Calculated properties

According to rVV10, CSe2 (space group P63/mmc) (at 4 GPa) has a density of states within about 0.4 eV of the Fermi level of 0.585 states/eV per atom and an enthalpy relative to the P42/mnm structure of 663.8 meV/atom. At the DFT (LDA) level, CsScCdF6 (space group P312) shows a calculated band gap of 4.94 eV. At the DFT (LDA) level, In5As2Sb3 (space group Imm2) shows a volume of 31.4 Å³/atom. At the TASK level, Mg2GdNi9 (space group R-3m) (remark: doubtful: the run may have ended in a false, metastable or unconverged electronic or spin state) shows a magnetic moment of 0.86 μB/atom. At the PET-MAD-S 1.6 (machine-learned potential) level, SnHgZn2S4 (space group I-42m) (-2% biaxial strain in the (001) plane) shows an energy relative to the unstrained cell of 2.795 meV/atom and a mean in-plane stress, positive in tension of -0.946 GPa. According to r²SCAN+D3(BJ), MoS2 (space group P-6m2) (+3% (0001) biaxial strain) has a volume of 19.3 Å³/atom. In experiments on unstrained MoS2 (R3m), the volume is 17.73 Å³/atom (diffraction). At the hybrid DFT (HSE06) level, Ni7Ag (space group Fm-3m) shows a calculated band gap of 0.00 eV. At the HSE06+D3(BJ) level, C26H16 (space group P-1) shows a calculated band gap of 0.47 eV. Measurements on it find an optical gap of 1.4 eV (lowest singlet exciton).